Computed values

NbRuAl2 [P4/mmm, no. 123] | rev-vdW-DF2 | electronic DOS in a window of about ±0.2 eV centered on the Fermi energy 0.601 states/eV per atom | average band velocity magnitude at E_F 4.005 10⁵ m/s
CsK3Ag2As2 [Pm] | HSE | isotropic shear modulus μ (Hill approximation) 8.75 GPa | VRH Young's modulus 22.84 GPa | highest zone-center phonon frequency of the computed cell 216.6 cm⁻¹ | ΔE_mix vs. Cmcm Cs2AgAs and Cmcm K2AgAs 15.53 meV per atom | isotropic Poisson ratio (VRH) 0.306 | longitudinal sound speed in the polycrystalline material 2.819 km s⁻¹
ordered MgGe0.5Sn0.5 [I4/mmm, no. 139] | LDA | formation enthalpy -0.13 eV/atom
CdHgZn2O4 [R3m, no. 160] | B1WC | calculated lowest direct bandgap 0.265 eV
Sn8SSe6Te [Cmmm, no. 65] | PET-OMAD-S (machine-learned potential) | lowest optical-branch frequency at the BZ center (negative for an imaginary mode) 19.74 cm⁻¹
Nb3Ru4Cu [I4/mmm, no. 139] | SevenNet-l3i5 (machine-learned potential) | bulk modulus 232 GPa
CdZn4Se3Te2 [Imm2, no. 44] | GGA-PBEsol (remark: doubtful) | static k value 11.4
In4GaPAs4 [R3m], +3% biaxial strain in the (0001) plane | GGA-PBEsol (remark: doubtful: differences from other cells or methods may come from unequal k-meshes, smearings or other settings; without LO-TO splitting) | top zone-centre optical mode 333 cm⁻¹
KInO2 [P63/mmc, no. 194], -1% biaxial strain in the (11-20) plane | GGA-PBEsol | strain-induced change in total energy 1.664 meV per atom | ⟨σ_∥⟩ (tension positive) -1.876 GPa
Ta3P5 [Cmcm, no. 63], +1.5% biaxial strain in the (010) plane | r²SCAN | electronic DOS in a window of about ±0.4 eV centered on the Fermi energy 0.484 states/eV per atom | strain-induced change in total energy 5.096 meV per atom | ⟨σ_∥⟩ (tension positive) 2.836 GPa
TiAl4 [I4/m, no. 87] | HISS+SOC | calculated bandgap energy 0.00 eV
HgMg3Te4 [Amm2] | HSE | calculated bandgap energy 1.72 eV
GaAl3PAs3 [Amm2, no. 38], -1.5% biaxial strain in the (001) plane | LDA | calculated bandgap energy 1.12 eV
Mo2W5 [R-3m, no. 166] | PET-MAD-S 1.6 (machine-learned potential) | V/N 15.9 A^3/atom
MgCu2GeSe4 [I-42m, no. 121] | r²SCAN | directional harmonic mean hole mass ⟨1/m_h*⟩⁻¹ 0.256 m₀
YSc2InN4 [Pmmm, no. 47], +2.25% biaxial strain in the (010) plane | r²SCAN | V/N 13.0 A^3/atom
D019 Ti3In | r²SCAN | unit-cell edge length a 5.900 Å | cell parameter along the c axis 4.771 Å | ρ 5.967 g cm⁻³ | average distance from each atom to its closest neighbor 2.928 Å | avg. distance from In to its 12 NNs 2.944 Å; vs measured: a = 5.92 Å (D0_19 (Ni3Sn type), 298 K, X-ray diffraction)
AgInSe2 [R-3m, no. 166], +0.75% uniaxial strain along [1-100] | r²SCAN (remark: without LO-TO splitting) | top zone-centre optical mode 174 cm⁻¹; vs measured: unstrained AgInSe2 (I-42d): highest zone-centre phonon = 219 cm⁻¹ (single crystal, polarised far-infrared reflectivity at room temperature)
BaAg2Sn [R-3m, no. 166] | r2SCAN+SOC | V/N 28.6 A^3/atom
YRhTe [F-43m, no. 216] | GGA-PBEsol (remark: without LO-TO splitting) | top zone-centre optical mode 189 cm⁻¹
ordered In0.8Al0.2N [I-4m2, no. 119] | MACE-MPA-0+D3(BJ) (machine-learned potential) | c44 75.82 GPa | isotropic Poisson ratio (VRH) 0.326 | Vickers hardness predicted by an empirical model 7.994 GPa | longitudinal sound speed in the polycrystalline material 5.675 km s⁻¹ | transverse acoustic velocity v_T in polycrystalline form 2.883 km s⁻¹ | elastic-constant Debye temperature T_D 394.5 K
trigonal BaSi2 [P-3m1], +1.5% biaxial strain in the (0001) plane | r²SCAN | ρ_0λ within the basal plane 25.05 10⁻¹⁶ Ω m² | c-axis resistivity scaling figure of merit (ρ_0λ) 34.68 10⁻¹⁶ Ω m² | strain-induced change in total energy 4.626 meV per atom | ⟨σ_∥⟩ (tension positive) 1.880 GPa
tetragonal scheelite BiVO4 [I41/a], -1% uniaxial strain along [001] | GGA-PBEsol (remark: without LO-TO splitting) | top zone-centre optical mode 809 cm⁻¹; vs measured: unstrained BiVO4 (C2/c): highest zone-centre phonon = 820 cm⁻¹ (powder, symmetric V-O stretching, Raman-active modes only, Raman spectroscopy)
Ni8Al3C [P422, no. 89] | LDA (remark: doubtful: it includes the strain energy of another functional's geometry) | formation enthalpy -0.06 eV/atom
Ni2In2Ge [P-3m1] | LDA | electronic DOS in a window of about ±0.2 eV centered on the Fermi energy 0.386 states/eV per atom
tetragonal Heusler Rh2CoSb | WC | net magnetic moment μ 0.52 μB/atom; vs measured: saturation moment per atom = 0.65 μB (tetragonal D0_22 Heusler, single crystal, 2 K, magnetometry)
YLuV2O8 [I-4, no. 82] | SevenNet-0 (machine-learned potential) | isotropic shear modulus μ (Hill approximation) 52.66 GPa | VRH Young's modulus 140.7 GPa | c11 232.1 GPa | c12 115.0 GPa | c13 98.60 GPa | c33 203.2 GPa
cubic CaFeO3, on the lattice of SrFeO3 | optB88-vdW | net magnetic moment μ 0.69 μB/atom
Y2ScInN4 [Pmm2, no. 25], -3.6% uniaxial strain along [001], other dimensions held | AK13 | calculated bandgap energy 1.37 eV
TaNi2As2 [P-3m1, no. 164] | r2SCAN+rVV10 | electronic DOS in a window of about ±0.2 eV centered on the Fermi energy 0.410 states/eV per atom
ZrTiPd [P4/nmm] | EAM (force field) (remark: doubtful: it relaxed to a cell whose proportions differ from the given one's by over 8%) | lowest optical-branch frequency at the BZ center (negative for an imaginary mode) 87.73 cm⁻¹
Ba3SrZn4O8 [Pm, no. 6] | GGA-PBEsol | average high-frequency dielectric constant 4.520 | n_∞ (orientational average) 2.126